{"formula": "La2NiAg", "sg": "P4/mmm", "xc": "HSE", "remark": "doubtful: it includes the strain energy of another functional's geometry", "ΔHf [eV per atom]": -0.2}
{"formula": "zinc-blende CdS", "sg": "F-43m", "lab value": "formation enthalpy = -148 kJ/mol (give or take 0.022, at 298 K, by oxide melt solution calorimetry)", "xc": "r²SCAN", "ΔHf [eV per atom]": -0.8}
{"formula": "Ir4NbV3", "sg": "I4/mmm", "xc": "SevenNet-0 (machine-learned potential)", "ΔHf [eV per atom]": -0.5}
{"formula": "Sc6InAgZn4", "sg": "I4/mmm", "xc": "LDA", "remark": "doubtful: it includes the strain energy of another functional's geometry", "ΔHf [eV per atom]": -0.4}
{"formula": "ordered CuIn0.5Ga0.5Te2", "sg": "I-4", "xc": "r²SCAN", "ΔHf [eV per atom]": -0.4}
{"formula": "Nb3Ru6Mn2Fe", "sg": "Immm", "xc": "HSE", "ΔHf [eV per atom]": -0.4}
{"formula": "IrCo2Al3", "sg": "Cmmm", "xc": "r²SCAN", "ΔHf [eV per atom]": -0.7}
{"formula": "ordered RbAu3Se1.5S0.5", "sg": "Cm", "xc": "optPBE-vdW", "ΔHf [eV per atom]": -0.5}
{"formula": "Zr2InAs", "sg": "R3m", "xc": "r²SCAN", "ΔHf [eV per atom]": -0.8}
{"formula": "LaC", "sg": "I4/mmm", "xc": "GGA-PBEsol", "ΔHf [eV per atom]": 0.3}
{"formula": "Zr4RuCu", "sg": "Cmmm", "xc": "r2SCAN+rVV10", "ΔHf [eV per atom]": -0.3}
{"formula": "Li2ZnSiSe4", "sg": "I-4", "xc": "LDA", "ΔHf [eV per atom]": -0.8}
{"formula": "Zr6GaSb", "sg": "Pm-3", "xc": "PET-OMat-S (machine-learned potential)", "ΔHf [eV per atom]": -0.3}
{"formula": "ordered Hf0.5Ti0.5Ni3", "sg": "Cmmm", "xc": "HSE", "ΔHf [eV per atom]": -0.4}
{"formula": "TaPd2", "sg": "I4/mmm", "xc": "N12", "ΔHf [eV per atom]": -0.4}
{"formula": "SnHgS2", "sg": "C2", "xc": "PBEsol+SOC", "remark": "doubtful: it includes the strain energy of another functional's geometry", "ΔHf [eV per atom]": -0.3}
{"formula": "NaCa2PO", "sg": "P4/mmm", "xc": "PBEsol+D3(BJ)", "remark": "doubtful: it includes the strain energy of another functional's geometry", "ΔHf [eV per atom]": -1.7}
{"formula": "IrAl", "sg": "P4/mmm", "lab value": "IrAl (Pm-3m): formation enthalpy = -185 kJ/mol, or -0.961 eV per atom (give or take 0.018, by direct synthesis calorimetry)", "xc": "GGA-PBEsol", "ΔHf [eV per atom]": -0.9}
{"formula": "In2LuAlS6", "sg": "R3", "xc": "LDA", "ΔHf [eV per atom]": -1.1}
{"formula": "La2NiCu3", "sg": "Pmm2", "xc": "r2SCAN+rVV10", "ΔHf [eV per atom]": -0.2}
{"formula": "Ti3TaNb2Mo3Al3", "sg": "Cmm2", "xc": "GAM", "ΔHf [eV per atom]": -0.3}
{"formula": "Ag2GeS3", "sg": "Cc", "lab value": "Ag2GeS3 (Cmc21): formation enthalpy = -198 kJ/mol (298 K, EMF)", "xc": "LDA", "remark": "doubtful: it includes the strain energy of another functional's geometry", "ΔHf [eV per atom]": -0.2}
{"formula": "CaZn3SSe3", "sg": "P3m1", "xc": "HSE", "remark": "doubtful: it includes the strain energy of another functional's geometry", "ΔHf [eV per atom]": -1.1}
{"formula": "Ca2RuNi2", "sg": "Immm", "xc": "AM05", "ΔHf [eV per atom]": 0.0}